Formula	Symmetry	System	lab value	Theory	Result
intermetallic CaLaZn3In	P3m1	on the lattice of BaLaZn3In	-	DFT (PBEsol)	average DOS within approximately ±0.2 eV of the Fermi level 0.718 states/eV per atom
Al3As3Si3SeS2	P31m	-	-	SCAN+rVV10	mh* (harmonic average over directions) 0.437 m_e; excess enthalpy over a mechanical mixture of P3m1 AlAsSiS and P3m1 AlAsSiSe -1.860 meV atom⁻¹
intermetallic TiTaCu	P4/nmm	at 9 GPa	-	GAM	min. optical phonon freq. at Γ (imag. as negative) 114.7 cm^-1
NaLi5TePo2	Imm2	-	-	r2SCAN meta-GGA	E_form -1.04 eV per atom
hafnium tin selenide (HfSn2Se6)	R-3	+2.4% uniaxial strain along [11-20]	-	rVV10	mean atomic volume 27.1 Å³ per atom
mercury indium bromide (HgInBr)	F-43m	-	-	HSE06 hybrid DFT	computed band gap 1.17 eV
intermetallic MoAu2Cu	P4/mmm	-	-	mBEEF	mean atomic volume 14.9 Å³ per atom
zinc orthotitanate	Pbam	-	Zn2TiO4 (P4322): volume 10.81 Å³/atom (diffraction)	PET-MAD-S 1.6 (machine-learned potential)	mean atomic volume 10.7 Å³ per atom
calcium rhodium cobalt phosphide (CaRhCoP2)	I-4m2	+1.5% shear strain between [110] and [001]	-	DFT (PBEsol)	min. optical phonon freq. at Γ (imag. as negative) 139.1 cm^-1
ordered Si0.5Ge0.25Sn0.25	R-3m	-	-	DFT (PBEsol)	E_form 0.12 eV per atom
manganese zinc telluride (MnZnTe2)	P-4m2	-	-	MGGAC	largest local spin magnetic moment μ_spin 4.272 μ_B
GaAl2P3	I-4m2	+1% biaxial strain in the (001) plane	-	r2SCAN meta-GGA	mean atomic volume 20.6 Å³ per atom